Computed values

Q: What does r2SCAN give for LaGdO3 (lanthanum gadolinium oxide) (space group P3m1)?
A: The volume is 15.3 A^3/atom.

Q: What does PBEsol give for Ca3 Nb2 O9 Sn1 (space group P-3m1)?
A: The enthalpy of formation is -2.59 eV/atom.

Q: What does PBE+U give for Ba2 Ca1 Ni3 O6 (space group Fmmm)?
A: The maximum site-projected spin moment is 1.690 μB.

Task: estimate the MACE-MPA-0 (machine-learned potential) result for Fe2 Mn1 Ni5 Pd4 (space group Pmm2) (+2.4% biaxial strain parallel to (100)).
Answer: volume 13.3 A^3/atom

Task: estimate the PBEsol+U result for NaFeO2 (sodium ferrite) (space group C2/m).
Answer: magnetization M 0.00 μB/atom
In experiments on NaFeO2 (R-3m), the saturation moment per atom is 1.25 μB (in a saturating field, pulsed-field magnetization to 25 T).

Q: What does LDA give for Cu2 Ni2 Ru1 (space group C2/m) (+3% biaxial strain parallel to (100))?
A: The calculated band gap is 0.00 eV.

Task: estimate the PBEsol result for Na2SnMoO6 (space group R-3).
Answer: volume 11.7 A^3/atom

Q: What does PBEsol give for ZnIn2SiO6 (space group P-6m2)?
A: The enthalpy of formation is -1.71 eV/atom.

Q: What does PW91 give for Ge5 Sn1 (space group R32)?
A: The DOS within ~0.2 eV of E_F is 0.508 states/eV per atom.

Task: estimate the optB88-vdW result for a free-standing 2D crystal of BiBr3 (bismuth bromide).
Answer: ionization potential (IP) 7.53 eV

Q: What does HSE06 give for B2NP (space group P-6m2) (at 4 GPa)?
A: The calculated minimum vertical band gap is 0.724 eV.

Q: What does GFN1-xTB (tight binding) give for zinc-blende AlAs (space group F-43m) (-1% biaxial strain in the (001) plane) (remark: without LO-TO splitting)?
A: The top zone-centre optical mode is 344 cm⁻¹.
Experimentally, unstrained AlAs (zinc blende, F-43m) has a highest zone-centre phonon of 363 cm⁻¹ (Raman).

Q: What does PET-OMAD-S (machine-learned potential) give for Ga1 P6 Sb1 (space group R3m)?
A: The volume is 18.8 A^3/atom.

Task: estimate the PBEsol result for dhcp aluminum (+3% biaxial strain parallel to (0001)).
Answer: lowest zone-center optical phonon frequency (negative if imaginary) 92.45 cm⁻¹

Task: estimate the PBE result for Au3Cu2Ag3 (space group P-4m2).
Answer: a 4.040 angstrom, c-axis length 8.080 angstrom, density 13.12 g/cm3, average nearest-neighbour interatomic distance 2.851 angstrom, minimum distance from Cu to its nearest neighbors 2.848 angstrom and distance from Cu to its farthest first-shell neighbor 2.865 angstrom

Q: What does rSCAN give for WMoO6 (space group P4mm)?
A: The calculated band gap is 0.47 eV.